r2SCAN+D3(BJ) run on BaZn2Sb2 (Pnma) (remark: doubtful: the gap is so narrow that the bands may be crossed or inverted) finished: calculated smallest valence-to-conduction band gap at the same k-point = 0.078 eV
WC run on Li2MgTiO4 (I-4m2), (100) surface, 8.1 Å film finished: calculated smallest valence-to-conduction band gap at the same k-point = 3.288 eV
r2SCAN+D3(BJ) run on F2 O6 P2 Ti1 (P-3m1, #164), freestanding sheet, 2-layer-thick film finished: calculated smallest valence-to-conduction band gap at the same k-point = 2.814 eV
HSE run on ordered Mg0.25Zn0.75O (C2/m, #12) finished: calculated smallest valence-to-conduction band gap at the same k-point = 3.137 eV; vs expt.: Mg0.25Zn0.75O (alloy, P63mc): band gap 3.83 eV (film, optical absorption)
GGA-PBEsol run on O6 Pb1 Sn1 Sr2 (P2_1/c, #14), (010)-oriented surface, film thickness 8.8 Å finished: calculated smallest valence-to-conduction band gap at the same k-point = 0.942 eV
HSE run on Br2 Cl4 Cs2 Zr1 (C2/m, #12), (100)-oriented surface, film thickness 12.8 Å finished: calculated smallest valence-to-conduction band gap at the same k-point = 4.572 eV
r2SCAN+D3(BJ) run on Sb2 Se1 Te2 (P-1, #2), freestanding sheet, 1-layer finished: calculated smallest valence-to-conduction band gap at the same k-point = 0.978 eV; vs expt.: bulk Sb2 Se1 Te2 (alloy, R-3m): band gap 0.38 eV (4.2 K, infrared transmission)
HISS run on orthorhombic TlO4Cl (Pnma) finished: calculated smallest valence-to-conduction band gap at the same k-point = 7.098 eV